Calculations on ordered CoSi0.25Ge0.75 (Pm) with WC yield an average DOS within approximately ±0.2 eV of the Fermi level of 0.760 states/eV per atom.
Calculations on InB3N2As2 (P3m1) with SCAN yield an average DOS within approximately ±0.2 eV of the Fermi level of 0.107 states/eV per atom.
Calculations on Mo2Nb3CN4 (Amm2) with RPBE yield an average DOS within approximately ±0.2 eV of the Fermi level of 0.218 states/eV per atom.
Calculations on cubic SrRuO3 (Pm-3m) with PBEsol (remark: not the ground state) yield an average DOS within approximately ±0.2 eV of the Fermi level of 0.569 states/eV per atom, a spin polarization P close to the Fermi level of 7.47 % and a highest spin magnetic moment among all atomic sites of 1.038 μ_B. Measurements on SrRuO3 (Pnma) find an ordered moment of 1.4 μB (for Ru, neutron powder diffraction).